crystal, symmetry, theory, phonon band center [cm-1], Debye temperature ΘD based on the mean phonon frequency ⟨ω⟩ [K], largest phonon band gap [cm-1], zero-point vibrational energy (ZPVE) [meV/atom], specific heat at constant volume at 298 K [J g⁻¹ K⁻¹], measured
CaAgAs, P-62m, r2SCAN, 134, 257, 0, 24.9, 0.323, "Debye temperature 278 K (single crystal, calorimetric, low-temperature Cp/T fit with T^3 and T^5 terms)"